Computed values

CdV3O7 (R-3) by PBE+U → volume 13.2 Å³ per atom
monoclinic Sn2OF2 (#12), uniaxially strained by -0.75% along [001] by rev-vdW-DF2 → volume 18.6 Å³ per atom [observed: unstrained Sn2OF2 (C2/m): volume = 18.87 Å³/atom (diffraction)]
tetragonal lead zirconate titanate 50/50 (#107), -0.8% isotropic strain within the (001) plane by DFT (PBEsol) → volume 13.3 Å³ per atom
tetragonal InZnLu6C2 (#123) by DFT (PBEsol) → volume 20.8 Å³ per atom
chalcopyrite copper aluminium diselenide (#122) by PBE+D3(BJ) → volume 21.4 Å³ per atom [observed: volume = 21.54 Å³/atom (diffraction)]
monoclinic CrKO2F (#11) by PBE+U → volume 19.4 Å³ per atom
monoclinic Zn4Cd2PbSnTe8 (#6), -2.4% isotropic strain within the (010) plane by r2SCAN meta-GGA → volume 31.8 Å³ per atom
orthorhombic Si7Ge3Sn4 (#44), uniaxially strained by +1% along [010] by DFT (PBEsol) → volume 24.4 Å³ per atom
rhombohedral MgEu2B2O6 (#166) by PBE+U → volume 11.7 Å³ per atom
rhombohedral GaBi2ScO6 (#146) by SevenNet-l3i5 (machine-learned potential) → volume 13.2 Å³ per atom
trigonal Al2InAs3 (#156) by DFT-LDA → volume 20.4 Å³ per atom
LiAlPb2O6 (P4/mmm) by r2SCAN meta-GGA → volume 14.2 Å³ per atom
tetragonal GaScZnC2 (#115) by DFT (PBEsol) → volume 13.6 Å³ per atom
trigonal AlGa3N4 (#156) by PBE+D3 → volume 11.4 Å³ per atom
monoclinic BaSb2 (#11) by PET-OMat-S (machine-learned potential) → volume 36.4 Å³ per atom
rutile-type ruthenium oxide by MACE-MPA-0 (machine-learned potential) → volume 11.0 Å³ per atom [observed: volume = 10.46 Å³/atom (diffraction)]